Calculations on the zinc-blende AlP(110) surface (7.7-Å-thick slab) with DFT-HSE06 yield an electron affinity χ of 4.18 eV.
With PBE+D3(BJ), we obtain for a sheet of BiSb3Se3Te3 [Cm] (2 layers) (remark: doubtful) an electron affinity χ of 4.34 eV.
Calculations on an atomically thin sheet of Hf$_4$P$_2$SeS$_3$Cl$_2$ with DFT-PBEsol (remark: doubtful) yield an electron affinity χ of 5.23 eV.
Calculations on a (11-20) film of GaP (about 8 Å thick, with Sb for the outermost P) with DFT-PBE yield an electron affinity χ of 3.68 eV.
Calculations on the (100) surface of InAl2P2As [Imm2] (6.0 Å film) with DFT-PBEsol yield an electron affinity χ of 4.97 eV.
With DFT-PBE, we obtain for the (001) face of gallium aluminum sulfide GaAlS$_3$ [C2/m] (20.6-Å-thick slab) an electron affinity χ of 5.16 eV.
With revPBE, we obtain for the (110) surface of zinc-blende GaSb [F-43m] (8.8 Å film) an electron affinity χ of 3.68 eV. In the lab, it shows an electron affinity of 4.06 eV (single crystal, (110) face, photoelectric threshold minus gap).
With RPBE, we obtain for an atomically thin sheet of ordered HfSTe$_{0.5}$Se$_{0.5}$ an electron affinity χ of 5.02 eV.
With optB88-vdW, we obtain for an atomically thin sheet of MoSeTe [R3m] (2 layers thick) (remark: doubtful) an electron affinity χ of 3.67 eV.
With DFT (LDA), we obtain for the ordered Sn$_{0.5}$Si$_{0.5}$O$_2$(010) surface [Cmmm] (13.0-Å-thick slab) an electron affinity χ of 6.55 eV.
Calculations on the β-Lu$_2$Si$_2$O$_7$(110) surface (10.6-Å-thick slab) with AM05 yield an electron affinity χ of 2.21 eV.
With DFT (LDA), we obtain for an atomically thin sheet of Bi$_3$SbTe$_6$ [Cm] (1-layer slab) an electron affinity χ of 4.68 eV.
Calculations on a sheet of InSe [R3m] (3 layers) with PBE+D4 yield an electron affinity χ of 4.80 eV. When InSe (layered, R3m) is measured, the electron affinity is 4.45 eV (few layers).
With DFT-PBE, we obtain for the V$_{\mathrm{W}}$[0] defect in a sheet of ordered Mo$_{0.5}$W$_{0.5}$S$_2$ (36 atoms/cell) an electron affinity χ of 5.45 eV.
With DFT-PBE, we obtain for the (001) surface of CsGaS2-mC16 [C2/c] (8.3 Å film) an electron affinity χ of 2.66 eV.
Calculations on the GeTe(001) surface [Pnma] (4.3-Å-thick slab) with DFT-PBEsol yield an electron affinity χ of 4.04 eV. Experimentally, GeTe (R3m) has an electron affinity of 4.2 eV (2e+20 carriers per cm³, from Al-Al2O3-GeTe junction, tunnelling).
With DFT-r2SCAN, we obtain for a (110) film of ZrSiO4 (about 9 Å thick) an electron affinity χ of 3.37 eV.
With DFT (LDA), we obtain for an atomically thin sheet of ordered Si$_{0.5}$Ge$_{0.5}$C an electron affinity χ of 2.70 eV.
With DFT-PBE, we obtain for the (110) surface of zinc-blende InP [F-43m] (4.2 Å film) an electron affinity χ of 3.57 eV. As measured, it has an electron affinity of 4.4 eV ((110) face, derived from the photoelectric threshold).
With revPBE, we obtain for the (11-20) surface of Ga3Al2P5 [R3m] (7.8 Å film) an electron affinity χ of 3.93 eV.
With DFT (LDA), we obtain for an atomically thin sheet of ZrGeTe$_4$ [Cmc2$_1$] (1-layer slab) an electron affinity χ of 4.30 eV.
Calculations on the (11-20) surface of HgZnSSe [R3m] (12.2 Å film) with DFT-r2SCAN yield an electron affinity χ of 4.58 eV.
With PBE+D4, we obtain for the (100) face of cesium silver sulfide CsAg$_3$S$_2$ [C2/m] (14.6-Å-thick slab) an electron affinity χ of 3.44 eV.
Calculations on a sheet of SnGeSe2 [P21/m] (2 layers) with DFT (LDA) yield an electron affinity χ of 4.35 eV.